Simulation summary

DFT-PBE run on ZrTiSiGe (Pmm2) finished: cell volume per atom = 17.3 Å^3/atom
DFT-PBE run on Na2AuClBr2 (#156) finished: density = 4.744 g/cc, mean NN distance = 2.875 Å, a-axis length = 4.259 Å, c = 9.766 Å, mean distance between the gold site and the 6 closest atoms = 2.883 Å
MACE-MPA-0 (machine-learned potential) run on Mg2Co3Cu3C2 (#115) finished: bulk modulus K = 160 GPa
DFT (LDA) run on cubic cadmium zirconate, constrained to the CaZrO3 lattice finished: N(E) within ~0.2 eV of EF = 0.254 states/eV per atom
GFN1-xTB (tight binding) run on Ga7AlN2As6 (#146) finished: bulk modulus K = 63 GPa
HSEsol run on KMnS2 (#15), +1.6% axial strain in the [100] direction finished: largest single-site spin moment (m_max) = 2.084 μB
DFT-PBEsol run on Sr10Ge3Si3 (#22), biaxially strained by -1.5% in the (100) plane finished: energy difference ΔE with respect to the unstrained lattice = 3.591 meV/atom, avg. in-plane stress (+ = tension) = -1.195 GPa
DFT-PBEsol run on Pt2Se3S, free-standing 2D crystal finished: E_vac − E_VBM = 5.83 eV
DFT (LDA) run on Be3MnCoZn3 (#115), shear strain of +4.5% between the [110] and [001] directions finished: net magnetic moment μ = 0.20 μ_B/atom
DFT (LDA) run on NiAs-type manganese selenide, biaxially strained by +2% in the (0001) plane finished: net magnetic moment μ = 0.00 μ_B/atom
DFT-r2SCAN run on Pb3Zr2O7 (#139) finished: harmonic mean of the directional hole effective masses = 0.566 m₀
GFN1-xTB (tight binding) run on bismuth telluride (Bi2Te3) (#166), biaxially strained by +1.6% in the (0001) plane (remark: without LO-TO splitting) finished: highest-frequency Γ mode without LO–TO splitting = 171 1/cm [experimental value: unstrained Bi2Te3 (R-3m): highest zone-centre phonon = 137.6 cm⁻¹ (4 K, Raman scattering)]